{"formula": "In₃Ga₂NAs₄", "sg": "Cm", "xc": "PET-OMAD-S (machine-learned potential)", "bulk modulus [GPa]": 67}
{"formula": "AgCd₂AlSe₄", "sg": "Amm2", "xc": "SCAN+rVV10", "remark": "doubtful: it includes the strain energy of another functional's geometry", "energy relative to the I-42m order [meV/atom]": 90.94}
{"formula": "RbNa₂P", "sg": "R3m", "xc": "PBEsol", "density of states within about 0.2 eV of the Fermi level [states/eV per atom]": 0.202, "mean Fermi velocity [10⁵ m/s]": 1.274, "shear modulus (Hill average) [GPa]": 9.10, "Young's modulus (Hill average) [GPa]": 22.89, "elastic constant C11 [GPa]": 44.53, "elastic constant C12 [GPa]": 13.52}
{"formula": "MgMn2Cl6", "sg": "C2/m", "xc": "r2SCAN+rVV10", "remark": "not the ground state; doubtful", "hole mass (harmonic mean over directions) [m_e]": 2.701}
{"formula": "Pd₂FeCo", "sg": "Imm2", "xc": "LDA", "net magnetic moment [μB/atom]": 1.31}
{"formula": "MnPtTe", "sg": "R3m", "xc": "SevenNet-0 (machine-learned potential)", "volume [Å³/atom]": 20.9}
{"formula": "NiTi", "sg": "P-3", "xc": "MEAM (force field)", "volume [Å³/atom]": 13.5, "expt.": "volume 13.66 Å³/atom (diffraction)"}
{"formula": "Lu₂IrCo", "sg": "P4/mmm", "xc": "N12", "orbital moment of the most magnetic element [μB]": 0.031}